compound  symmetry  system  method  result  observed
hexagonal BaIn2Ge6As2  No. 194  (11-20) surface  DFT-r2SCAN  surface energy 0.87 J/m2  -
GeSe  P213  -  DFT-HSE06  calculated band gap 1.62 eV  GeSe (Pnma): band gap = 1.2 eV (optical)
triclinic MgReO3  No. 2  (001) surface  DFT-r2SCAN  surface energy 1.11 J/m2  -
tetragonal MgCo  No. 123  -  DFT-r2SCAN  bulk modulus 74 GPa  -
Pb3S  P4/nmm  no spin  r²SCAN+rVV10  formation energy -0.30 eV/atom  -
triclinic Lu6CdSnO12  No. 1  -  DFT-HSE06  calculated least direct gap 4.70 eV; calculated band gap with spin-orbit coupling 4.59 eV; density 8.80 g/cm³; energy above competing phases 11 meV/atom  -
VMn4H5  I4/m  double counting: fixed, bands: r2scan, kelvin: 600  r²SCAN+DMFT at 600 K with a fixed double counting  magnetic ions' share of the states at the poorer edge of the gap by DMFT, taken as 0 if there is no gap or a wide band sets it 0.00 %  -
rhombohedral ScPt  No. 166  -  DFT-r2SCAN  formation energy -1.01 eV/atom  ScPt (Pm-3m): formation enthalpy = -209.6 kJ/mol